Computed values

HSE06 hybrid DFT predicts that a La substitutional on Ba (La$_{Ba}$) in hexagonal AlBBaF$_{2}$O$_{3}$ (space group P-62c) (substituted fraction x = 1/6) has a calculated widest gap near the Fermi level of 7.790 eV, a calculated gap between filled and empty levels of 0.000 eV, a net spin moment of the cell of 1 μB and a largest spin moment on one atom of 0.632 μB. As measured, undoped AlBBaF2O3 (P-62c) has an optical gap of 7.52 eV (UV absorption edge).